Calculated properties

[r²SCAN] fluorite-type LaH2: net moment = 0.00 μB/atom
[r2SCAN+D4] C2N2SeS2 (Pnma): net moment = 0.00 μB/atom
[GGA-PBE] NaI (P63mc): net moment = 0.00 μB/atom
[GGA-PBE] SrTmCuTe3 (Cmcm) (remark: 4f moments left out): net moment = 0.00 μB/atom
[r²SCAN] ordered Ba0.5Ca0.5HfO3 (Pmc21): net moment = 0.00 μB/atom
[GGA-PBE] Lu2BiO4Cl (Cmcm): net moment = 0.00 μB/atom
[r2SCAN+U] PbFeF7 (Cmcm): net moment = 0.00 μB/atom
[r²SCAN] Na6Ge2O7 (C2): net moment = 0.00 μB/atom
[r²SCAN] trippkeite (CuAs2O4): net moment = 0.14 μB/atom; vs lab value: net moment 0.15 μB/atom (at 1.85 K, by SQUID magnetometry, on randomly oriented crystals)
[r²SCAN] Cs2CeCl6 (P-3m1): net moment = 0.00 μB/atom
[r²SCAN] HfVC (P4/nmm): net moment = 0.00 μB/atom
[GGA-PBE] LuPdGa (P-62m): net moment = 0.00 μB/atom